When BeF2 (P3121) is measured, the formation enthalpy is -1027 kJ/mol (298 K, Kubaschewski thermochemical tables). GGA-PBE gives alpha-quartz-type BeF2 a ΔH_f of -3.2 eV atom⁻¹.